Computed values

Task: estimate the r²SCAN+rVV10 result for HfC2O6 in #14.
Answer: mean atomic volume 12.2 Å³/atom

In the lab, CaF2 (Fm-3m) shows a volume of 13.59 Å³/atom (diffraction).
Task: estimate the r2SCAN result for the calcium fluoride CaF2 in #139.
Answer: mean atomic volume 11.8 Å³/atom